Simulation summary

According to PET-OMat-S (machine-learned potential), rhombohedral Sb in R-3m (-2.25% (10-10) biaxial strain) has a volume of 31.2 Å^3/atom. As measured, unstrained Sb (R-3m) has a volume of 30.21 Å³/atom (299 K, diffraction).
At the optB88-vdW level, Rb2ScAgBr6 in Fm-3m shows an effective mass of electrons of 0.50 m0.
According to PET-OMat-S (machine-learned potential), Ir5 Ni1 Ta2 Ti2 in P4mm (remark: without LO-TO splitting) has a highest Γ-point phonon frequency of 257 1/cm.
According to GGA-PBEsol, KScSn2O6 in P4/mmm has an effective mass of electrons of 0.23 m0.
At the LDA level, ordered RbCaAs<sub>0.5</sub>Sb<sub>0.5</sub> in P4mm (+1.5% (001) biaxial strain) shows a theoretical minimum vertical band gap of 1.547 eV.
At the GGA-PBEsol level, C1 Re2 Si1 Y1 in Cmcm shows an average DOS within approximately ±0.2 eV of the Fermi level of 0.442 states/eV per atom.
At the r²SCAN level, Li2ZnV3O8 in P31c shows a theoretical lowest unoccupied minus highest occupied band energy on the Brillouin-zone sampling grid (can exceed the band gap, 0 if smaller than 0.1 eV) of 0.73 eV.
According to LDA, ordered Sn<sub>0.5</sub>Ge<sub>0.5</sub>Se in Cmc2<sub>1</sub> (remark: doubtful: the gap is so narrow that the bands may be crossed or inverted) has a theoretical E<sub>g</sub> of 0.12 eV.
According to GGA-PBE, Al2 In1 N3 in Cc (-2.25% (001) biaxial strain, out-of-plane dimension fixed) has a theoretical minimum vertical band gap of 2.400 eV.
According to HSE06+D3(BJ), Cs4 F12 Pt1 Rh1 in P-3m1 has a theoretical E<sub>g</sub> of 2.39 eV.
According to MACE-MPA-0 (machine-learned potential), Al1 O3 Sc1 in R3c has a C44 of 101.5 GPa.
At the PET-OMat-S+D3(BJ) (machine-learned potential) level, Ir1 Sb1 Te1 in Pca2<sub>1</sub> shows a bulk modulus B of 139 GPa.
At the GGA-PBE level, Ga2 Ni3 Sn2 in Cm ([100] axis strained uniaxially by -1%) shows a volume of 16.5 Å^3/atom.
According to HSEsol, Cu1 La1 O1 S1 in P4/nmm ([110] axis strained uniaxially by -3%) has a theoretical E<sub>g</sub> of 2.80 eV. Experiment gives unstrained Cu1 La1 O1 S1 (P4/nmm) a band gap of 3.1 eV (298 K).
At the PET-MAD-S 1.6 (machine-learned potential) level, Pb2SSe in Pmm2 (remark: without LO-TO splitting) shows a highest Γ-point phonon frequency of 83 1/cm.
According to GGA-PBE, Al2 Hf1 N7 Ti4 in R3m has a volume of 9.6 Å^3/atom.